Computed values

Within WC, MgZn₃S₂Se₂ (space group P3m1) (uniaxial strain ε = -0.75% along [0001]) is found to have a calculated direct band gap of 1.317 eV.

Within LDA, In₂SbBi (space group P4mm) is found to have a heat of formation of 0.0 eV atom⁻¹.

Within rigid-ion Morse (force field), Zn2SiO4 (space group Fd-3m) is found to have a cell volume per atom of 9 Å³/atom. When Zn2SiO4 (R-3) is measured, the volume is 12.46 Å³/atom (diffraction).

Fe (space group I4/mmm) (-0.8% uniaxial strain along [100]) was studied in r2SCAN, where its net magnetic moment μ equals 0.0 μB/atom. When Fe (bct, I4/mmm) is measured, the saturation moment per atom is 2.2 μB (40 K, 0.8 nm film on MgO(001), Au capped, polarised neutron reflection).

Within r2SCAN, ZrMoN2 (space group P-6m2) is found to have a heat of formation of -1.1 eV atom⁻¹.

Within PBE+U, MgEuCoAl3 (space group Pmma) is found to have a maximum site-projected spin moment of 6.720 μ_B.

YInN2 (space group R-3m) (at 4.5 GPa) was studied in PBEsol, where its static dielectric constant equals 33.

Within PBE, Li₂TaNbO₆ (space group R3̄) (biaxial ε∥ = -1%, (0001) plane) (remark: doubtful: it includes the strain energy of another functional's geometry) is found to have a total energy per atom referenced to zero strain of 5.965 meV atom⁻¹.